Calculated properties

NaLiSiH6 (F-43m), +1% uniaxial strain along [111], other dimensions held
functional: PBE
calculated minimum direct band gap: 1.883 eV

ordered Cd0.5Hg0.5Br2 (P-4m2, tetragonal), +1.5% (001) biaxial strain, out-of-plane dimension fixed
functional: HSE06@PBE
calculated minimum direct band gap: 2.800 eV

ordered Mg0.5Zn0.5O (P3m1, trigonal)
functional: PW91
calculated minimum direct band gap: 1.601 eV
lab value: Mg0.5Zn0.5O (alloy, P63mc): band gap 4.5 eV (film)

La2SSe2 (P-6m2, hexagonal), (10-10) biaxial strain, ε = -0.5%
functional: PBEsol
calculated minimum direct band gap: 1.504 eV